Simulation summary

compound; space group; system; experimental value; method; remark; result
cubic FeF₃; Pm3̄m, No. 221; (001) plane strained biaxially by -0.8%; unstrained FeF3 (pyrochlore, Fd-3m): ordered moment 3.32 μB (for Fe, neutron diffraction); PBE+U; -; "highest spin magnetic moment among all atomic sites 4.491 Bohr magnetons; strain energy per atom 2.181 meV per atom; avg. in-plane stress (+ = tension) -2.230 GPa"
MgBr₂; -; isolated sheet; -; AM05; -; calculated Eg^dir 5.145 eV
Cr₃ZnFe₈O₁₆; P4̄m2, No. 115; -; -; PBE+U; -; E_f -1.73 eV/atom
HfTi2VO8; Pmmm; +2% uniaxial strain along [001], other dimensions held; -; DFT-PBEsol; doubtful: the average over energy may be far from the value at the Fermi level itself, and can even change the other way; density of electronic states g(E) within roughly 0.4 eV on either side of the Fermi level 0.248 states/eV per atom
CaAgAs; P6₃/mmc, No. 194; using the SrAgAs cell parameters; -; WC; doubtful; density of electronic states g(E) within roughly 0.2 eV on either side of the Fermi level 0.031 states/eV per atom
Mn4Se3Te; -; sheet; -; DFT (LDA); doubtful; work function Φ 4.31 eV
anatase-type SnO2; I41/amd; -; SnO2 (P42/mnm): volume 11.97 Å³/atom (diffraction); DFT-PBE; -; average volume per atom 14.6 Å3/atom
Ga2Al2SbPAs2; Ama2; -; -; PET-OMat-S (machine-learned potential); -; "G_Hill 37.39 GPa; aggregate Young's modulus Y (VRH) 93.18 GPa; max. Γ phonon freq. (computed cell) 376.1 cm-1; energy relative to the Fmm2 ordering 12.20 meV per atom; Voigt-Reuss-Hill Poisson ratio ν_VRH 0.246; calculated Vickers hardness (empirical relation) 5.645 GPa"
GeSSe; P3m1, No. 156; -; -; SevenNet-l3i5+D3(BJ) (machine-learned potential); -; frequency of the lowest Γ-point optical mode (negative values denote imaginary frequencies) 130.7 cm-1
CuMnP2O8; P21/m; -; -; PBE+U; -; E_f -2.16 eV/atom
YGaN2; P3m1; -; -; HSEsol; -; calculated VBM–CBM gap 1.98 eV
beta-quartz BeF₂; -; -; -; GLLB-SC; doubtful; hole effective mass (harmonic mean over directions) 3.807 m_e
Fe₂CoNi; P4mm, No. 99; -; -; MACE-MPA-0 (machine-learned potential); doubtful: it relaxed to a cell whose proportions differ from the given one's by over 8%; E_f 0.01 eV/atom
Hf₃Pt; P6₃/mmc, No. 194; P = 10 GPa; -; DFT (LDA); -; calculated VBM–CBM gap 0.00 eV
MgSiO₃; R32, No. 155; -; MgSiO3 (Pbca): formation enthalpy -1546 kJ/mol (298.15 K, critical evaluation of calorimetric and phase-equilibrium data); SevenNet-0 (machine-learned potential); -; E_f -2.62 eV/atom
2H-InAs; -; (0001) plane strained biaxially by +1%; InAs (wurtzite, P63mc): band gap 0.44 eV (nanostructure, 300 K, polarized photocurrent spectroscopy); DFT-HSE06; -; calculated VBM–CBM gap 0.47 eV
BaSrTi₂O₆; Amm2, No. 38; -; BaSrTi2O6 (alloy, Pm-3m): band gap 3.46 eV (film, optical absorption edge); DFT-PBEsol; -; calculated VBM–CBM gap 1.96 eV
Pb3ZnSe4; R-3m; -; -; GFN1-xTB (tight binding); -; average volume per atom 24.9 Å3/atom
SrPbTi₂O₆; Fm3̄m, No. 225; -1.5% [111] uniaxial strain; -; DFT-PBE; -; "strain energy per atom 2.413 meV per atom; uniaxial stress (tension positive) -3.957 GPa"
BiSbS₃; R3m, No. 160; -3% [11̄00] uniaxial strain; -; PBE+D3(BJ); -; "a 3.866 Å; unit-cell edge length c 27.53 Å; mass density 5.856 g/cc; mean nearest-neighbour (NN) spacing 2.711 Å; minimum first-shell distance around S 2.637 Å; distance from S to its farthest first-shell neighbor 2.947 Å"
Ba₂TiSnO₆; P4/mmm, No. 123; -; -; DFT-HSE06; -; calculated VBM–CBM gap 3.89 eV
Pd₂Ni₂GeSi₃; Pm, No. 6; -; -; TPSS; doubtful: it includes the strain energy of another functional's geometry; E_f -0.43 eV/atom
α-SnO; P4/nmm; -; -; rev-vdW-DF2; -; "G_Hill 24.39 GPa; aggregate Young's modulus Y (VRH) 60.68 GPa; C11 93.78 GPa; C12 83.96 GPa; C13 14.40 GPa"
GeInSbTe4; R3m; -; -; DFT-r2SCAN; doubtful; density of electronic states g(E) within roughly 0.2 eV on either side of the Fermi level 0.594 states/eV per atom
Mg₂SnSiAs₄; I4̄, No. 82; (110) plane strained biaxially by -2%; -; DFT-HSE06; -; calculated VBM–CBM gap 1.91 eV
hexagonal Lu₂O₃; -; (0001) plane strained biaxially by +0.75%; unstrained Lu2O3 (Ia-3): band gap 5.79 eV (optical spectra); PBE+D3; -; calculated Eg^dir 3.738 eV
CaMg₂Sb₂; P3̄m1, No. 164; using the CaMg₂Bi₂ cell parameters; -; DFT-PBEsol; -; frequency of the lowest Γ-point optical mode (negative values denote imaginary frequencies) 72.25 cm-1
PdPt3SiGe3; Pm; -0.8% biaxial strain in the (010) plane; -; PBE+rVV10L; -; density of electronic states g(E) within roughly 0.2 eV on either side of the Fermi level 0.243 states/eV per atom
MnHfO3; R3c; +1.5% biaxial strain in the (0001) plane; -; DFT-PBE; -; strain component in the direction normal to (0001) -1.518 %
Sr₂Hg₄CdSn; R3̄m, No. 166; -; -; PET-OMAD-S (machine-learned potential); -; E_f -0.46 eV/atom
Ba₂LaSbO₆; C2/m, No. 12; -; -; WC; -; E_f -2.72 eV/atom
Y₂GaAl₃N₆; Cm, No. 8; -; -; PBE0@PBE; -; calculated VBM–CBM gap 4.08 eV